Calculated properties

Crystal; Symmetry; System; Method; Volume [Å³ per atom]; lab value
ordered Sc0.75Al0.25N; P-43m; -0.75% axial strain in the [110] direction; DFT (PBEsol); 13.2; -
cubic LAO; Pm-3m; under biaxial strain of +1.5% in the (001) plane; PET-OMAD-S (machine-learned potential); 11.1; unstrained LaAlO3 (Pm-3m): volume = 11.08 Å³/atom (diffraction)
VW; Cmmm; under biaxial strain of +1% in the (001) plane; MACE-MPA-0 (machine-learned potential); 15.1; -
Pt2Pd2GeSi; Cm; -; r2SCAN+rVV10; 15.8; -